Simulation summary

1. tolbachite (CuCl2) in C2/m: B3LYP (remark: it relaxed far from the starting structure) formation energy -0.7 eV/atom; vs measured: formation enthalpy -220.1 kJ/mol, or -0.7604 eV/atom (298 K)
2. TiFe in Pm-3m: MS2 spin moment of Ti 0.00 μB, spin moment of Fe 0.00 μB
3. CsCu2I3 in Cmcm, #63: HSE06+D3 computed least direct gap 3.33 eV
4. KO6Te2Y in Pnma, #62: rev-vdW-DF2 volume 17 Å³/atom; vs measured: volume 17.39 Å³/atom (298 K, diffraction)